First-principles data

crystal	space group	case	method	remark	result	experimental value
monoclinic AuNa$_{3}$K$_{2}$O$_{4}$	C2/m	neutral K$_{i}$, supercell size: 30 atoms, reference: pure elements	DFT-PBEsol	-	energy of formation 1.66 eV	-
La3InGe	Fmmm	(110) surface, 5.8 Å film	DFT-r2SCAN	-	surface energy σ 1.04 J/m2	-
Ta3WC3	R3m	(11-20) surface, 6.1 Å film	DFT-PBEsol	-	density of states N(E) averaged over approximately E$_{F}$ ± 0.2 eV 0.676 states/eV per atom	-
triclinic InLiI$_{4}$O$_{12}$	P$\bar{1}$	2D sheet, 1L	GAM	-	computed E$_{gap}$ 3.47 eV	bulk InLiI4O12 (P-1): band gap 4.27 eV (optical diffuse reflectance)
cubic gallium selenide	Fm$\bar{3}$m	-	rSCAN	doubtful	density of states N(E) averaged over approximately E$_{F}$ ± 0.4 eV 0.347 states/eV per atom	-
orthorhombic digallium pentatelluride	Cmc2$_{1}$	2D sheet, 1L	rVV10	-	electron affinity χ 4.23 eV	-
orthorhombic CdNa$_{2}$BrCl$_{3}$	Amm2	-	DFT (LDA)	-	ΔE$_{mix}$ vs. Cmmm Na$_{2}$CdBr$_{4}$ and Cmmm Na$_{2}$CdCl$_{4}$ -5.665 meV atom⁻¹	-
rhombohedral BiSnIn$_{2}$Au$_{2}$	R3m	-	DFT-r2SCAN	-	lattice parameter a 4.646 angstrom; cell length c 24.52 angstrom	-
IrIn2BiO8	Cmmm	-	optB88-vdW	not the ground state; doubtful: it includes the strain energy of another functional's geometry	heat of formation -1.20 eV/atom	-
trigonal AlIn$_{3}$N$_{3}$P	P3m1	Sn$_{In}$ (next to 4 N), 1/12 substitution	DFT-PBEsol	-	density of states N(E) averaged over approximately E$_{F}$ ± 0.4 eV 0.142 states/eV per atom	-
tetragonal Al$_{3}$Rh$_{2}$Ir	P4/mmm	neutral V$_{Ir}$, supercell size: 24 atoms	HSE03	-	density of states N(E) averaged over approximately E$_{F}$ ± 0.4 eV 0.244 states/eV per atom	-
trigonal Zn$_{3}$CdSe$_{3}$Te	P3m1	(11$\bar{2}$0) face, 10.3-Å-thick slab	DFT (LDA)	-	electron affinity χ 4.15 eV	-
monoclinic ordered WS$_{1.5}$Te$_{0.5}$	C2/m	2D sheet, 1L	rVV10	-	cleavage energy E$_{cl}$ 0.46 J/m2	-
orthorhombic aluminum niobate	P2$_{1}$2$_{1}$2	(010) face, 9.9-Å-thick slab	HSEsol	-	VBM depth below vacuum 7.69 eV	-
trigonal GaTi$_{3}$CN	P$\bar{3}$m1	Sn$_{Ga}$, 1/8 substitution	DFT-r2SCAN	-	substitution energy E$_{sub}$ 0.21 eV	-
InAuMgCa	-	(110)-cut slab, ≈12-Å-thick layer with the outermost In substituted by Zn, indices in the ordered crystal's lattice basis	DFT-PBEsol	-	work function φ 3.79 eV	-
LiAgAl2S4	I-4	Sb substituting for S, 1 in 16	SOGGA	-	net magnetic moment of the simulation cell (spin only) 0.998 Bohr magnetons; maximum site-projected spin moment 0.244 Bohr magnetons	-
Al3B2P4As	Cm	In substituting for Al (next to 1 As and 3 P), 1 in 21	DFT-r2SCAN	-	computed largest energy gap near the Fermi level 0.926 eV; computed occupied-unoccupied gap 0.926 eV	-
Bi3TeSe3	P21/m	(010) surface, 10.1 Å film	DFT-HSE06	-	density of states N(E) averaged over approximately E$_{F}$ ± 0.2 eV 0.248 states/eV per atom	-
Sr2Pt2In	C2/c	(010) surface, 11.9 Å film	PET-OMat-S (machine-learned potential)	-	surface energy σ 0.78 J/m2	-
rhombohedral GaZnCu$_{2}$Y$_{4}$	R$\bar{3}$m	Sn$_{Ga}$, 1/4 substitution	DFT-HSE06	-	density of states N(E) averaged over approximately E$_{F}$ ± 0.4 eV 0.537 states/eV per atom	-
rhombohedral Cs$_{3}$PS$_{3}$	R3m	neutral Cs$_{i}$, supercell size: 56 atoms, reference: pure elements	DFT-HSE06	-	energy of formation 2.06 eV	-
monoclinic Sn$_{2}$ZrHf$_{2}$S$_{10}$	Cm	neutral V$_{S}$ (site 3 of 10), supercell size: 30 atoms, reference: pure elements	SevenNet-0+D3(BJ) (machine-learned potential)	-	energy of formation 2.22 eV	-
monoclinic InNaK$_{2}$Br$_{4}$	P2/m	Tl$_{In}$, 1/4 substitution	DFT (LDA)	doubtful: it includes the strain energy of another functional's geometry	substitution energy E$_{sub}$ -0.37 eV	-
trigonal TiBaAs$_{2}$O$_{8}$	P$\bar{3}$	-	DFT-PBEsol	-	mean atomic volume 14.3 Å^3/atom	-
Sc8AgAu3Hg2Al2	Cm	-	DFT-r2SCAN	-	ρ 7.831 g/cc; avg. NN distance r$_{NN}$ 2.863 angstrom; lattice parameter a 16.26 angstrom; cell parameter along the b axis 4.817 angstrom; cell length c 8.322 angstrom; β angle of the conventional unit cell 99.92 °	-
Cu8Al3	C2/m	(100) surface, 11.9 Å film	r2SCAN+D3(BJ)	-	density of states N(E) averaged over approximately E$_{F}$ ± 0.2 eV 0.359 states/eV per atom	-
cubic ZnNi$_{4}$U	F$\bar{4}$3m	neutral V$_{U}$, supercell size: 24 atoms	DFT-r2SCAN	-	density of states N(E) averaged over approximately E$_{F}$ ± 0.4 eV 1.021 states/eV per atom	-
monoclinic ordered In$_{0.8}$Al$_{0.2}$N	Cm	(010) face, 3.4-Å-thick slab	PET-MAD-S 1.6 (machine-learned potential)	-	surface energy σ 1.30 J/m2	-
hexagonal ordered Si$_{0.5}$Ge$_{0.5}$	P$\bar{6}$m2	-	DFT-PBEsol	-	computed E$_{gap}$ 0.25 eV	Si0.5Ge0.5 (alloy, amorphous): optical gap 1.43 eV (film, hydrogenated a-Si,Ge:H, about 50 at.% Ge, magnetron sputtered, Tauc plot)
Ni3Cu	Imm2	(100) surface, 4.9 Å film	DFT-r2SCAN	-	computed E$_{gap}$ 0.00 eV	-
tetragonal AlRu$_{4}$Ti$_{5}$	P4/mmm	(110) face, 8.7-Å-thick slab	HISS	-	work function φ 4.78 eV	-